Computed values

- Cu3Au-type Pt3Cr: DFT-HSE06 DOS within ~0.4 eV of EF 0.823 states/eV per atom, spin polarization near EF 50.85 %, largest atomic spin magnetic moment 3.392 μB; vs lab value: ordered moment 2.88 μB (for Cr, polarized neutron diffraction)
- AlTi2Sr3O9 [P-3m1], neutral O vacancy defect (v_O) (next to 1 Al and 1 Ti), 45-atom cell, from the pure elements: SevenNet-0 (machine-learned potential) E_f -0.50 eV